First-principles data

HSE06 gives C1 Cu3 S4 [I-42m] a volume per atom of 15.6 A^3/atom.

PBEsol predicts that Ca2 Mn1 S3 [P-3m1] (remark: not the ground state) has a lowest zone-center optical phonon frequency (negative if imaginary) of 93.83 cm⁻¹.

PBEsol gives Be1 S4 Te2 Zn5 [P3m1] an electron effective mass of 0.15 m0.

B1WC predicts that C<sub>18</sub>H<sub>8</sub>N<sub>4</sub>O<sub>2</sub> [C2/m] has a calculated lowest direct band-gap energy E<sub>dir</sub> of 2.808 eV.

rVV10 gives Br5 I1 Mg2 Mn1 [Cm] (spins alternating (010) planes) a volume per atom of 28.3 A^3/atom.

BEEF-vdW predicts that RbLiGeF6 [P312] has a volume per atom of 16.5 A^3/atom.

SevenNet-l3i5 (machine-learned potential) gives Ni15 Pt1 [P-6m2] a heat of formation of -0.01 eV per atom.

PET-OMat-S+D3(BJ) (machine-learned potential) gives MgVI4 [P2/m] a volume per atom of 31.8 A^3/atom.

LDA gives P2S3 [Pnma] a harmonic mean of the directional hole effective masses of 0.613 m0.

PBEsol predicts that Hg1 Te2 Zn1 [P6<sub>3</sub>mc] has an elastic modulus C<sub>44</sub> of 15.27 GPa, a ν (Hill average) of 0.331, a polycrystalline longitudinal elastic wave velocity v<sub>l</sub> of 3.109 km s⁻¹, a polycrystalline shear wave velocity of 1.561 km s⁻¹ and a Debye temperature from elastic wave velocities of 165.6 K.

MACE-MPA-0 (machine-learned potential) gives Cu3 In2 Sn3 [R-3m] a Hill shear modulus of 12.35 GPa, an E<sub>VRH</sub> of 34.52 GPa, an elastic modulus C<sub>11</sub> of 62.63 GPa, an elastic modulus C<sub>12</sub> of 46.19 GPa, an elastic modulus C<sub>13</sub> of 53.37 GPa and an elastic modulus C<sub>33</sub> of 94.77 GPa.

rev-vdW-DF2 gives As1 Ga3 N5 Sb3 [P3m1] (-0.5% biaxial strain in the (0001) plane) a DOS within ~0.4 eV of E<sub>F</sub> of 0.253 states/eV per atom, a strain energy E<sub>s</sub> of 0.642 meV atom⁻¹ and an average in-plane stress (σ<sub>xx</sub> + σ<sub>yy</sub>)/2 (tensile > 0) of -1.146 GPa.

MEAM (force field) predicts that Mn3Ni [I4/mmm] (remark: without LO-TO splitting) has an ω<sub>max</sub>(Γ) of 233 cm⁻¹.

LAK predicts that Pt5 Sb1 Sc1 [P4/mmm] (+3.6% uniaxial strain along [100]) has a DOS within ~0.2 eV of E<sub>F</sub> of 0.151 states/eV per atom.

r2SCAN+D4 gives C₆H₁₈AlCl₃N₂ [#62] (-1% [100] uniaxial strain) a volume per atom of 9.9 A^3/atom. Experiment gives unstrained C6H18AlCl3N2 (Pnma) a volume of 10.38 Å³/atom (203 K, diffraction).

MS-PBEl gives Ta3Nb2CrC6 [P3m1] (-4.5% uniaxial strain along [1-100]) a DOS within ~0.4 eV of E<sub>F</sub> of 0.320 states/eV per atom, a spin polarisation in the vicinity of the Fermi level of 4.72 % and a largest on-site spin moment of 2.169 μB.

rev-vdW-DF2 gives Bi3 S2 Sb1 Te4 [R3m] a volume per atom of 31.0 A^3/atom.

rVV10 predicts that Mo1 Se8 Ta1 Ti2 [Cm] has a DOS within ~0.4 eV of E<sub>F</sub> of 0.598 states/eV per atom, a spin polarisation in the vicinity of the Fermi level of 9.08 % and a largest on-site spin moment of 0.313 μB.

PBEsol gives B1 RbF a volume per atom of 22.0 A^3/atom. In the lab, RbF (Fm-3m) shows a volume of 22.43 Å³/atom (diffraction).

r²SCAN predicts that Ge1 S2 Si1 Y4 [Cmmm] has a heat of formation of -1.69 eV per atom.

GLLB-SC gives Pb5 S3 Sn1 Te3 [P3m1] a harmonic mean of the directional hole effective masses of 0.183 m0.

CAM-B3LYP gives Ge1 O4 Ti1 [I-4] a calculated band-gap energy of 9.45 eV.

AM05 predicts that Cd1 Mg3 S4 [P-43m] has a volume per atom of 23.7 A^3/atom.

HSE06+D3(BJ) gives Sb2 Se3 [P-3m1] a calculated band-gap energy of 0.23 eV. As measured, Sb2 Se3 (Pnma) has a band gap of 1.15 eV.

HSE06@PBE gives a nanosheet of Bi1 I1 O1 (+0.75% biaxial strain in its plane) a calculated lowest direct band-gap energy E<sub>dir</sub> of 2.655 eV.

PET-OMat-S (machine-learned potential) gives Co1 Hf4 Ir2 [R-3m] a bulk modulus of 163 GPa.

PBEsol gives Mg3RuPd2InGa2 [Amm2] a Debye temperature from elastic wave velocities of 310.5 K.

PBEsol predicts that Ba1 La5 Se8 [I-4] has a lowest zone-center optical phonon frequency (negative if imaginary) of 67.87 cm⁻¹.

LDA gives C1 N2 Si1 [Pmn2<sub>1</sub>] (remark: doubtful: it includes the strain energy of another functional's geometry) a heat of formation of -0.26 eV per atom.

HSE06 gives N1 Ru2 [I4<sub>1</sub>/amd] (remark: doubtful: it includes the strain energy of another functional's geometry) a heat of formation of 0.56 eV per atom.

r²SCAN gives Y2InGaAl3P7 [Cm] a density of 3.281 g/cm³, a mean nearest-neighbour distance of 2.429 Å, an a-axis length of 18.11 Å, a lattice constant b of 4.027 Å, a unit-cell edge length c of 9.865 Å and an angle β between the conventional lattice vectors a and c of 111.8 degrees.

r²SCAN predicts that Cu1 F6 Zr1 [P-3] has a DOS within ~0.4 eV of E<sub>F</sub> of 0.271 states/eV per atom, a spin polarisation in the vicinity of the Fermi level of -100 %, a largest on-site spin moment of 0.779 μB and a total-energy difference E − E(ordered R-3) of 95.09 meV atom⁻¹.